| crystal | space group | case | expt. | method | remark | result |
|---|---|---|---|---|---|---|
| K3TaSb2O9 | Cmmm | - | - | MACE-MPA-0 (machine-learned potential) | - | bulk modulus 149 GPa |
| ordered Sr₀.₅Ca₀.₅H₂ | Pmn2₁ | (100) face, slab thickness = 9.3 Å | - | GGA-PBEsol | doubtful: it includes the strain energy of another functional's geometry | surface energy 0.7 J/m² |
| ZrMgSb₂ | R-3m | - | - | GGA-PBEsol | - | density of states within about 0.4 eV of the Fermi level 0.434 states/eV per atom |
| KH | Fm-3m | (001) face, slab thickness = 16.8 Å | - | HSE06 hybrid DFT | doubtful: the cell, or its vacuum, may be too small for this result | theoretical smallest direct gap 4.369 eV |
| ordered WSe₁.₇₅Te₀.₂₅ | P3m1 | - | - | HSE06@PBE | - | theoretical widest gap near the Fermi level 1.274 eV; theoretical gap between filled and empty levels 1.274 eV |
| ordered Zr₀.₂₅Ti₀.₇₅O₂ | Cmmm | (010) face, slab thickness = 10.0 Å | - | PBE0 | - | ionization potential 8.6 eV |
| ordered Sn₀.₂₅Si₀.₂₅Ge₀.₅ | Fmm2 | - | - | GGA-PBEsol | - | lattice constant a 4.132 Å; lattice constant b 9.897 Å; lattice constant c 10.28 Å; density 4.614 g/cm³; mean distance to the nearest neighbour 2.464 Å; shortest distance between two atoms other than H 2.431 Å |
| InAl3O6 | R3 | Pb substituting for In, 1 in 4 | - | DFT-LDA | - | net spin moment of the cell 0.926 μB; largest spin moment on one atom 0.139 μB |
| ordered Ge₀.₉Si₀.₁ | R3m | In_Ge (site 4 of 9), 1/36 substitution | - | PET-MAD-S 1.6 (machine-learned potential) | - | substitution energy 0.6 eV |
| SnO₂ | P3₂21 | - | SnO2 (P42/mnm): volume = 11.92 Å³/atom (diffraction) | optB88-vdW | - | volume 16 Å³ per atom |
| TiSi₃C₄ | Pmm2 | neutral V_Si (site 2 of 2), 32 atoms per supercell | - | PBE0 | - | theoretical widest gap near the Fermi level 1.883 eV; theoretical gap between filled and empty levels 1.883 eV; net spin moment of the cell 2 μB; largest spin moment on one atom 0.384 μB |
| RuBiO₃ | R3c | Pd_Ru, doped with 25% palladium | - | GGA-PBE | - | density of states within about 0.4 eV of the Fermi level 0.533 states/eV per atom |
| IrLaSi₃ | I4mm | (100) face, slab thickness = 4.3 Å | - | GGA-PBE | doubtful: it includes the strain energy of another functional's geometry | surface energy 1.4 J/m² |
| In₂AsO₅ | P-1 | - | - | DFT-LDA | - | formation energy -1.6 eV per atom |
| pyrolusite (MnO₂) | - | (001) face, slab thickness = 7.2 Å | MnO2 (β, P42/mnm): work function = 5.38 eV (pyrolytic, high vacuum after heat treatment) | GGA-PBE | not the ground state | work function 5.6 eV |
| W₂MoNbS₃Se₅ | Pm | - | - | r2SCAN+rVV10 | doubtful: it includes the strain energy of another functional's geometry | formation energy -0.8 eV per atom |